Formula	Space group	Case	Method	Calculated E_gap [eV]	expt.
KZn2BO3Cl2	R32	-	DD-RSH-CAM	8.62	optical gap 6.42 eV (UV absorption edge)
Sc5YN6	P-3m1, #164	-	HSE12s+SOC	1.01	-
Cr2MnMo3V6	Cmmm, #65	+1.2% uniaxial strain along [010]	HSE06	0.00	-
Al4SrO7	C2/c, #15	-2% uniaxial strain along [010]	r2SCAN	4.59	Al4SrO7 (C2/c): optical gap 5.11 eV (powder, doped with 15% Dy3+, combustion synthesis, UV absorption)